First-principles data

Compound & Space group & System & Theory & Theoretical bandgap energy [eV] & experiment \\
\hline
SrPbGeO$_{4}$ & P2$_{1}$2$_{1}$2$_{1}$, No. 19 & +1.5% equibiaxial strain in (010) & DFT (PBE) & 3.5 & - \\
ordered Cd$_{0.5}$Hg$_{0.5}$S$_{0.5}$Te$_{0.5}$ & P3m1, No. 156 & +0.8% equibiaxial strain in (0001) & DFT (PBEsol) & 0.0 & - \\
SnGe3Si2N8 & Pm & +1.5% uniaxial strain along [100] & HSE06@PBE & 3.3 & - \\
ZrVN$_{2}$ & R$\bar{3}$m, No. 166 & - & DFT (PBEsol) & 0.0 & - \\
PbSb2O6-type SrSb$_{2}$O$_{6}$ & P$\bar{3}$1m, No. 162 & - & HSE06@PBE & 4.5 & band gap 5.0 eV (powder, optical) \\
V$_{13}$Ni$_{3}$ & P4/mmm, No. 123 & - & SCAN & 0.0 & - \\
TiVN$_{2}$ & R$\bar{3}$m, No. 166 & - & WC & 0.0 & - \\
Ag$_{2}$CuPb & Pmn2$_{1}$, No. 31 & same cell size and shape as Ag$_{2}$CuSn & PBE+D3 & 0.0 & - \\
Ta2Se5 & Pbam & - & DFT (PBEsol) & 0.2 & - \\
LaOs$_{3}$Si$_{2}$ & P6/mmm, No. 191 & +1% [11$\bar{2}$0] uniaxial strain & DFT (PBEsol) & 0.0 & - \\
Ba$_{2}$CeCrS$_{6}$ & P4/mmm, No. 123 & - & r²SCAN+rVV10 & 0.0 & - \\
cubic CdS & F$\bar{4}$3m, No. 216 & - & r2SCAN meta-GGA & 1.5 & band gap 2.42 eV (sphalerite, 298 K) \\